AM05 predicts that TaWO4 (Cmmm) (remark: doubtful) has a density of states within about 0.2 eV of the Fermi level of 0.445 states/eV per atom.
GFN1-xTB (tight binding) predicts that GeSi₆C (Pm) (+3% biaxial strain in the (010) plane) has a density of states within about 0.2 eV of the Fermi level of 0.145 states/eV per atom, an energy relative to the unstrained cell of 19.59 meV/atom and a mean in-plane stress, positive in tension of 5.222 GPa.
r²SCAN predicts that Sn₂CuAg₅ (Pmm2) has a density of states within about 0.2 eV of the Fermi level of 0.276 states/eV per atom.
LAK predicts that Ga₄AsN₃ (Cm) has a density of states within about 0.2 eV of the Fermi level of 0.049 states/eV per atom.
GGA-PBE predicts that SnIn₄Ag₂ (I4mm) (+0.8% biaxial strain in the (100) plane) has a density of states within about 0.2 eV of the Fermi level of 0.431 states/eV per atom.
GGA-PBEsol predicts that WMo3 (P4/mmm) (+0.75% biaxial strain in the (001) plane) has a density of states within about 0.2 eV of the Fermi level of 0.563 states/eV per atom, a mean Fermi velocity of 4.842 10⁵ m/s, an energy relative to the unstrained cell of 2.850 meV/atom and a mean in-plane stress, positive in tension of 4.023 GPa.
r²SCAN gives Hf₄N₃ (I4/mmm) (-1% biaxial strain in the (001) plane) a density of states within about 0.2 eV of the Fermi level of 0.402 states/eV per atom, an energy relative to the unstrained cell of 4.118 meV/atom and a mean in-plane stress, positive in tension of -5.124 GPa.
rev-vdW-DF2 predicts that GeVCSn (R3m) has a density of states within about 0.2 eV of the Fermi level of 0.584 states/eV per atom and a mean Fermi velocity of 5.168 10⁵ m/s.
LAK gives MoVP₂ (P3m1) a density of states within about 0.2 eV of the Fermi level of 0.513 states/eV per atom.
r²SCAN+rVV10 gives Ca₂N (R3̄m) a density of states within about 0.2 eV of the Fermi level of 0.270 states/eV per atom and a mean Fermi velocity of 5.119 10⁵ m/s.
r²SCAN gives BiAgAuPd (R3̄m) (at 5 GPa) a density of states within about 0.2 eV of the Fermi level of 0.282 states/eV per atom.
GGA-PBEsol predicts that PtAuNi2Si4 (Pm) has a density of states within about 0.2 eV of the Fermi level of 0.384 states/eV per atom.
GGA-PBE gives Bi₃Sb₂Te₅ (R3̄m) (at 1.5 GPa) a density of states within about 0.2 eV of the Fermi level of 0.536 states/eV per atom.
PBE+D3(BJ) predicts that LiIn (P4/mmm) has a density of states within about 0.2 eV of the Fermi level of 0.281 states/eV per atom and a mean Fermi velocity of 11.99 10⁵ m/s.
SCAN gives ZrOHCl (Pmm2) (+1.6% biaxial strain in the (001) plane, other dimensions held) a density of states within about 0.2 eV of the Fermi level of 0.505 states/eV per atom and a mean Fermi velocity of 2.173 10⁵ m/s.
AM05 gives PdSrO₂ (P4/mmm) (-1% biaxial strain in the (100) plane) a density of states within about 0.2 eV of the Fermi level of 0.518 states/eV per atom and a mean Fermi velocity of 2.601 10⁵ m/s.
TPSS gives Co₆WTa (P4/mmm) (on the lattice of TaWRu6) a density of states within about 0.2 eV of the Fermi level of 0.662 states/eV per atom, a spin polarisation near the Fermi level of -73.09 % and a largest spin moment on one atom of 0.707 μB.
GGA-PBE gives GaTi₂ (P6₃/mmc) (+2% uniaxial strain along [11-20], other dimensions held) a density of states within about 0.2 eV of the Fermi level of 1.241 states/eV per atom, an energy relative to the unstrained cell of 4.063 meV/atom and a uniaxial stress, positive in tension of 4.042 GPa.
r²SCAN predicts that cubic perovskite RuBaO₃ (Pm3̄m) (on the lattice of SrRuO3) has a density of states within about 0.2 eV of the Fermi level of 0.249 states/eV per atom, a spin polarisation near the Fermi level of -47.73 % and a largest spin moment on one atom of 1.551 μB.
GGA-PBEsol predicts that ZrHfN (Cmmm) has a density of states within about 0.2 eV of the Fermi level of 0.461 states/eV per atom.
GGA-PBEsol gives WC-type CrC (P-6m2) a density of states within about 0.2 eV of the Fermi level of 0.314 states/eV per atom and a mean Fermi velocity of 3.749 10⁵ m/s.
rev-vdW-DF2 predicts that MoTaS₃Se (P3m1) (+2% biaxial strain in the (0001) plane, other dimensions held) has a density of states within about 0.2 eV of the Fermi level of 0.424 states/eV per atom.
DFT-LDA predicts that NiAs-type MoN (P6₃/mmc) has a density of states within about 0.2 eV of the Fermi level of 0.768 states/eV per atom, a shear modulus (Hill average) of 139.0 GPa, an elastic constant C12 of 278.5 GPa, an elastic constant C44 of 102.3 GPa, a transverse speed of sound in a polycrystal of 3.850 km/s and an elastic Debye temperature of 602.7 K. Experiment gives MoN (P63mc) a shear modulus of 190 GPa (ultrasonic sound velocities).
r²SCAN+D3(BJ) predicts that KZn2Al2 (I4/mmm) has a density of states within about 0.2 eV of the Fermi level of 0.435 states/eV per atom.
rev-vdW-DF2 predicts that ZrMoN2 (P-3m1) has a density of states within about 0.2 eV of the Fermi level of 0.328 states/eV per atom and a mean Fermi velocity of 3.536 10⁵ m/s.
SCAN predicts that Hf₂CN (R3̄m) has a density of states within about 0.2 eV of the Fermi level of 0.217 states/eV per atom and a mean Fermi velocity of 9.311 10⁵ m/s.
r²SCAN gives InBP₂ (P6̄m2) (on the lattice of GaBP2) a density of states within about 0.2 eV of the Fermi level of 0.090 states/eV per atom.
r²SCAN predicts that TaHfPb₂O₆ (P4/mmm) has a density of states within about 0.2 eV of the Fermi level of 0.364 states/eV per atom.
DFT-LDA predicts that Ru2FeSn (Fm-3m) (+2.4% biaxial strain in the (001) plane) has a density of states within about 0.2 eV of the Fermi level of 0.860 states/eV per atom, a mean Fermi velocity of 2.893 10⁵ m/s, a spin polarisation near the Fermi level of 36.68 % and a largest spin moment on one atom of 2.972 μB. In experiments on unstrained Ru2FeSn (Fm-3m), the ordered moment is 3.16 μB (for Fe, 15 K, neutron powder diffraction).
optB86b-vdW predicts that PbGaCo₃Mn₃ (P4mm) (on the lattice of Mn3Co3GaGe) has a density of states within about 0.2 eV of the Fermi level of 1.078 states/eV per atom, a spin polarisation near the Fermi level of -7.62 % and a largest spin moment on one atom of 2.385 μB.
r²SCAN predicts that InTe₂ (P3̄m1) (+2% biaxial strain in the (001) plane) has a density of states within about 0.2 eV of the Fermi level of 0.553 states/eV per atom.
DFT-LDA predicts that PtCo3SiGe3 (Pm) (remark: doubtful) has a density of states within about 0.2 eV of the Fermi level of 0.437 states/eV per atom.